Computed values

PET-OMat-S+D3(BJ) (machine-learned potential) gives Al2PAs in R3m an elastic constant C44 of 37.59 GPa, a ν_VRH of 0.277, a calculated Vickers hardness (empirical relation) of 6.434 GPa, a polycrystalline P-wave velocity of 6.681 km s⁻¹, a transverse elastic wave velocity in the polycrystal of 3.712 km s⁻¹ and a Debye characteristic temperature from elastic data of 442.9 K. PET-OMat-S+D3(BJ) (machine-learned potential) gives Bi6TeSe5 in P3m1 an elastic constant C44 of 25.80 GPa. GFN1-xTB (tight binding) predicts that In3P2As in P3m1 has an elastic constant C44 of 17.88 GPa. PET-MAD-S 1.6 (machine-learned potential) predicts that WMoSe6 in P4/mmm has an elastic constant C44 of 10.05 GPa. Measurements on ZrN (B1, Fm-3m) at ambient pressure find a Debye temperature of 515 K (calorimetric, computed per mole of metal atoms, not per mole of all atoms, low-temperature specific heat). Measurements on ZrN (Fm-3m) at ambient pressure find a C44 of 138 GPa (295 K, neutron scattering) and a Poisson's ratio of 0.25. DFT-LDA gives rock-salt ZrN (at p = 10 GPa) an elastic constant C44 of 132.4 GPa, a ν_VRH of 0.263, a polycrystalline P-wave velocity of 8.562 km s⁻¹, a transverse elastic wave velocity in the polycrystal of 4.856 km s⁻¹ and a Debye characteristic temperature from elastic data of 718.3 K. MACE-MPA-0 (machine-learned potential) predicts that Au8O3S in P-42m has an elastic constant C44 of 4.58 GPa. When BP (F-43m) is measured, the Poisson's ratio is 0.19. DFT-LDA predicts that BP in P6_3/mmc (remark: doubtful) has an elastic constant C44 of 7.94 GPa and a ν_VRH of 0.234. DFT (PBEsol) gives In3GaSb2As2 in P-4m2 an elastic constant C44 of 30.22 GPa, a ν_VRH of 0.304, a calculated Vickers hardness (empirical relation) of 3.426 GPa, a polycrystalline P-wave velocity of 3.787 km s⁻¹, a transverse elastic wave velocity in the polycrystal of 2.010 km s⁻¹ and a Debye characteristic temperature from elastic data of 215.6 K. PET-OMat-S (machine-learned potential) gives InAlPSb in R3m an elastic constant C44 of 25.26 GPa, a ν_VRH of 0.267, a calculated Vickers hardness (empirical relation) of 4.392 GPa, a polycrystalline P-wave velocity of 4.593 km s⁻¹, a transverse elastic wave velocity in the polycrystal of 2.591 km s⁻¹ and a Debye characteristic temperature from elastic data of 281.8 K. SevenNet-l3i5 (machine-learned potential) gives HgBe4Te5 in I-4m2 an elastic constant C44 of 24.74 GPa. DFT (PBEsol) predicts that In2GaAs3 in P3m1 has an elastic constant C44 of 26.14 GPa, a ν_VRH of 0.285, a calculated Vickers hardness (empirical relation) of 4.441 GPa, a polycrystalline P-wave velocity of 4.217 km s⁻¹, a transverse elastic wave velocity in the polycrystal of 2.312 km s⁻¹ and a Debye characteristic temperature from elastic data of 257.9 K. SevenNet-0 (machine-learned potential) predicts that BaSrNb2O6 in P4/mmm has an elastic constant C44 of 52.86 GPa, a ν_VRH of 0.319, a polycrystalline P-wave velocity of 6.597 km s⁻¹, a transverse elastic wave velocity in the polycrystal of 3.402 km s⁻¹ and a Debye characteristic temperature from elastic data of 470.4 K. PET-OMat-S (machine-learned potential) predicts that Ge2V2Te5 in P-3m1 has an elastic constant C44 of 17.10 GPa. MACE-MPA-0 (machine-learned potential) predicts that Na2ZnPbO4 in I-4m2 (at p = 3 GPa) has an elastic constant C44 of 45.85 GPa. In the lab, AlNi (Pm-3m) shows a C44 of 116.8 GPa (single crystal). DFT (PBEsol) gives CsCl-type AlNi an elastic constant C44 of 127.8 GPa. MACE-MPA-0 (machine-learned potential) predicts that FeGa2Te4 in P-42m has an elastic constant C44 of 24.97 GPa, a ν_VRH of 0.277, a polycrystalline P-wave velocity of 3.283 km s⁻¹, a transverse elastic wave velocity in the polycrystal of 1.824 km s⁻¹ and a Debye characteristic temperature from elastic data of 192.1 K.